Computed values

We ran r²SCAN+rVV10 on Ag2CdSnS4 in Pmn21 (remark: without LO-TO splitting) and found that its maximum zone-center phonon frequency (no LO-TO splitting) is 352 1/cm.

When MgSb4Se7 in P-3m1 is calculated with r²SCAN+rVV10 (remark: without LO-TO splitting), the maximum zone-center phonon frequency (no LO-TO splitting) is 265 1/cm.

When Ti5CuSb3 in P63/mcm is calculated with DFT (r2SCAN) (remark: without LO-TO splitting), the maximum zone-center phonon frequency (no LO-TO splitting) is 306 1/cm.

When KSrVO4 in P212121 is calculated with DFT (r2SCAN) (remark: without LO-TO splitting), the maximum zone-center phonon frequency (no LO-TO splitting) is 907 1/cm.

When ScNiSn in Pnma is calculated with DFT (r2SCAN) (remark: without LO-TO splitting), the maximum zone-center phonon frequency (no LO-TO splitting) is 250 1/cm.

We ran DFT (r2SCAN) on carlfriesite (CaTe3O8) (remark: without LO-TO splitting) and found that its maximum zone-center phonon frequency (no LO-TO splitting) is 752 1/cm.

We ran DFT (r2SCAN) on calciborite (calcium metaborate) in Pccn (remark: without LO-TO splitting) and found that its maximum zone-center phonon frequency (no LO-TO splitting) is 1454 1/cm.

We ran r²SCAN+rVV10 on LaBi3S6 in P21/m (remark: without LO-TO splitting) and found that its maximum zone-center phonon frequency (no LO-TO splitting) is 301 1/cm.

When La2Cu2O5 in Pbam is calculated with PBEsol+U (remark: without LO-TO splitting), the maximum zone-center phonon frequency (no LO-TO splitting) is 602 1/cm.

When In(NH3)(NH2)F2 in P21/c is calculated with r²SCAN+rVV10 (remark: without LO-TO splitting), the maximum zone-center phonon frequency (no LO-TO splitting) is 3508 1/cm.

We ran DFT (r2SCAN) on Rb2Bi2(SeO3)3F2 in Cm (remark: without LO-TO splitting) and found that its maximum zone-center phonon frequency (no LO-TO splitting) is 816 1/cm.

When Sn2WO5 in P21/c is calculated with r²SCAN+rVV10 (remark: without LO-TO splitting), the maximum zone-center phonon frequency (no LO-TO splitting) is 942 1/cm.

When KNaMoO2F4 in P4/nmm is calculated with DFT (r2SCAN) (remark: has imaginary modes; without LO-TO splitting), the maximum zone-center phonon frequency (no LO-TO splitting) is 926 1/cm. Experimentally, KNaMoO2F4 (alloy, P4/nmm) has a highest zone-centre phonon of 969 cm⁻¹ (ATR infrared spectroscopy).

When SrBi2F8 in C2/m is calculated with DFT (r2SCAN) (remark: has imaginary modes; without LO-TO splitting), the maximum zone-center phonon frequency (no LO-TO splitting) is 427 1/cm.

When HfNiGe in F-43m is calculated with DFT (r2SCAN) (remark: without LO-TO splitting), the maximum zone-center phonon frequency (no LO-TO splitting) is 246 1/cm.

We ran r²SCAN+rVV10 on beta-hafnium nitride bromide (remark: without LO-TO splitting) and found that its maximum zone-center phonon frequency (no LO-TO splitting) is 615 1/cm.

We ran r²SCAN+U on liebenbergite (dinickel orthosilicate) (remark: without LO-TO splitting) and found that its maximum zone-center phonon frequency (no LO-TO splitting) is 963 1/cm. As measured, Ni2SiO4 (Fd-3m) has a highest zone-centre phonon of 848 cm⁻¹ (Raman).

We ran DFT (r2SCAN) on Zr3GeO in Cmcm (remark: without LO-TO splitting) and found that its maximum zone-center phonon frequency (no LO-TO splitting) is 438 1/cm.

When SrAlGe in P-6m2 is calculated with DFT (r2SCAN) (remark: without LO-TO splitting), the maximum zone-center phonon frequency (no LO-TO splitting) is 359 1/cm.

When Ba2CuAlF9 in P21 is calculated with DFT (r2SCAN) (remark: has imaginary modes; without LO-TO splitting), the maximum zone-center phonon frequency (no LO-TO splitting) is 669 1/cm.

We ran r²SCAN+rVV10 on Ag2HgSnSe2S2 in C2 (remark: without LO-TO splitting) and found that its maximum zone-center phonon frequency (no LO-TO splitting) is 334 1/cm.

When MgMnAlS4 in Imma is calculated with DFT (r2SCAN) (remark: without LO-TO splitting), the maximum zone-center phonon frequency (no LO-TO splitting) is 398 1/cm.

We ran r²SCAN+rVV10 on Ba3YInS6 in R-3c (remark: without LO-TO splitting) and found that its maximum zone-center phonon frequency (no LO-TO splitting) is 317 1/cm.

When RbAuF4 (rubidium tetrafluoroaurate(III)) in I4/mcm is calculated with DFT (r2SCAN) (remark: without LO-TO splitting), the maximum zone-center phonon frequency (no LO-TO splitting) is 587 1/cm.

We ran r²SCAN+rVV10 on Ca5SnSe6 in C2/m (remark: without LO-TO splitting) and found that its maximum zone-center phonon frequency (no LO-TO splitting) is 241 1/cm.

When AgScCr2O8·2H2O in P-1 is calculated with DFT (r2SCAN) (remark: without LO-TO splitting), the maximum zone-center phonon frequency (no LO-TO splitting) is 3465 1/cm.

When NH3BH3 (amminetrihydridoboron) in Cmc21 is calculated with r²SCAN+rVV10 (remark: without LO-TO splitting), the maximum zone-center phonon frequency (no LO-TO splitting) is 3482 1/cm.

When Ti5Sn3 in P63/mcm is calculated with DFT (r2SCAN) (remark: without LO-TO splitting), the maximum zone-center phonon frequency (no LO-TO splitting) is 322 1/cm.

We ran r²SCAN+rVV10 on CdBe4Te5 in I-4m2 (remark: without LO-TO splitting) and found that its maximum zone-center phonon frequency (no LO-TO splitting) is 518 1/cm.

We ran r²SCAN+rVV10 on Pt3GaO8 in R-3m (remark: without LO-TO splitting) and found that its maximum zone-center phonon frequency (no LO-TO splitting) is 605 1/cm.

We ran r²SCAN+rVV10 on kesterite Cu2ZnGeTe4 (remark: without LO-TO splitting) and found that its maximum zone-center phonon frequency (no LO-TO splitting) is 218 1/cm.

When Y2O2(CO3) (yttrium dioxycarbonate) in Cmcm is calculated with DFT (r2SCAN) (remark: without LO-TO splitting), the maximum zone-center phonon frequency (no LO-TO splitting) is 1577 1/cm.